Computed values

HSE12 predicts that the (10-10) surface plane of Pd2ZrLaSb2 in P-3m1 (7.9 Å film) has a work function of 4.3 eV.
vdW-DF2 gives the (001) surface plane of Zr6N2O in Pnnm (14.6 Å film) a density of states within about 0.2 eV of the Fermi energy of 0.705 states/eV per atom.
PBEsol+SOC gives the (100) surface plane of SnIr2U2 in P4/mbm (3.8 Å film) a net magnetic moment μ of 0.6 μ_B/atom.
PBEsol gives the (100) surface plane of NiRh4 in I4/m (8.8 Å film) a calculated electronic band gap of 0.0 eV.
HSE06 predicts that a neutral lanthanum-site vacancy in NiLa2Ba2Te2O12 in R-3 (38-atom cell) has a calculated largest gap near EF of 2.894 eV, a calculated gap between the highest occupied and lowest unoccupied levels of 0.275 eV, a total spin moment ms of the cell of 7 Bohr magnetons and a largest on-site spin moment of 1.847 Bohr magnetons.
HSE06 gives substitutional gallium on the gold site in AuV4C3 in P63/mmc (16.7% Ga) a density of states within about 0.4 eV of the Fermi energy of 0.404 states/eV per atom.
MGGAC predicts that Sc3Si in Pnma has a density of states within about 0.4 eV of the Fermi energy of 0.967 states/eV per atom.
BEEF-vdW predicts that NaCaTa2N4 in P2/m (remark: doubtful: it includes the strain energy of another functional's geometry) has an excess enthalpy over a mechanical mixture of R-3m CaTaN2 and R-3m NaTaN2 of -8.488 meV per atom.
HSE06 gives InBi in P63mc a calculated electronic band gap of 0.0 eV.
r²SCAN+rVV10 gives substitutional sulfur on the oxygen site in Hf6O in C2/m (1 in 4) (remark: doubtful: it includes the strain energy of another functional's geometry) a ΔE_sub of 3.3 eV.
PBEsol gives Pd substituting for Ni (site 1 of 3) in Fe4PtNi3 in P4/mmm (1 in 12) a ΔE_sub of 0.2 eV.
GW (G0W0 from PBE) gives Zn8S2TeSe5 in Pm a calculated electronic band gap of 1.8 eV.
r²SCAN predicts that a neutral indium-site vacancy (site 1 of 2) in In2YCsCl6 in R3 (30-atom cell) has a calculated largest gap near EF of 2.827 eV and a calculated gap between the highest occupied and lowest unoccupied levels of 0.176 eV.
PET-OMat-S (machine-learned potential) predicts that Mn4Be3Si3O12Se in P-43n (remark: not the ground state) has a longitudinal sound velocity vl (polycrystalline) of 7.074 km s⁻¹, a speed of sound (shear waves, polycrystal) of 3.513 km s⁻¹ and a Debye temperature ΘD from the average sound velocity of 497.8 K.
MS-PBEl gives the (110) surface plane of SnPdBa in P213 (10.0 Å film) a density of states within about 0.2 eV of the Fermi energy of 0.450 states/eV per atom.
r²SCAN gives the (0001) surface of Cs2TaBr6 in P-3m1 (12.5 Å film) a work function of 3.4 eV.
r²SCAN predicts that a neutral Y-on-Co antisite (site 5 of 5) in YZr2Co9 in R3m (36-atom cell) has a density of states within about 0.4 eV of the Fermi energy of 0.981 states/eV per atom, a spin polarization around the Fermi energy of -42.70 %, a total spin moment ms of the cell of 31.95 Bohr magnetons and a largest on-site spin moment of 1.741 Bohr magnetons.
SevenNet-0 (machine-learned potential) predicts that substitutional lead on the indium site in Heusler InAg2Ce (1 in 8) has a ΔE_sub of 0.2 eV.
HSEsol gives CdPbSeTe in P1 a calculated largest gap near EF of 0.779 eV and a calculated gap between the highest occupied and lowest unoccupied levels of 0.779 eV.
PBEsol gives Al2Ga2YLa in P-3m1 (remark: without LO-TO splitting) a highest phonon wavenumber at q = 0 (without LO–TO splitting) of 348 cm⁻¹.
HSE06 predicts that Cu4NiCa in P-6m2 has an incompressibility of 93 GPa.
HSE06 predicts that PtCo2Fe6 in Immm (remark: doubtful: it includes the strain energy of another functional's geometry) has an excess enthalpy over a mechanical mixture of I4/mmm Co8Pt and I4/mmm Fe8Pt of -157.3 meV per atom.
PET-OMAD-S (machine-learned potential) gives distrontium silicide (Sr2Si) in Pnma an atomic volume of 32 Å³ per atom. As measured, it has a volume of 33.35 Å³/atom (diffraction).
optPBE-vdW gives substitutional tungsten on the hafnium site in Ga3Co4Hf in P4/mmm (1 in 4) (remark: doubtful: it includes the strain energy of another functional's geometry) a ΔE_sub of 1.4 eV.
HSE06 gives a neutral Mg-on-Sn antisite in Mg5Sn2 in C2/c (28-atom cell, Mg-rich) (remark: doubtful: it includes the strain energy of another functional's geometry) a ΔEf of 0.2 eV.
PBEsol gives Al12NiCu3Nb8 in R-3m a heat of formation of -0.4 eV/atom.
LAK predicts that a neutral magnesium-site vacancy in AgMgCsSe2 in C2/m (30-atom cell) has a calculated largest gap near EF of 1.637 eV and a calculated gap between the highest occupied and lowest unoccupied levels of 1.637 eV.
PBEsol predicts that the (110) surface plane of Ga2Zn2Au5 in C2/m (7.8 Å film) has a mean NN distance of 2.609 Å, a film thickness t from the outermost nuclear positions of 5.571 Å and a minimum nearest-neighbour distance of 2.555 Å.
PBEsol predicts that the (100) surface plane of AlIr2ZrCa in I-4m2 (6.3 Å film) has a calculated electronic band gap of 0.0 eV.
r²SCAN gives In substituting for Ti in Ba2ZrTiO6 in Fm-3m (1 in 4) a calculated gap between the highest occupied and lowest unoccupied levels of 0.000 eV.
HSE06 gives substitutional calcium on the barium site in Nb4BaO6 in P4/mmm (1 in 4) a density of states within about 0.4 eV of the Fermi energy of 0.163 states/eV per atom.
HSE06 gives the (100) surface of Zr4NiS8 in C2/m (12.5 Å film) (remark: doubtful: it includes the strain energy of another functional's geometry) a surface formation energy of 1.1 J m-2.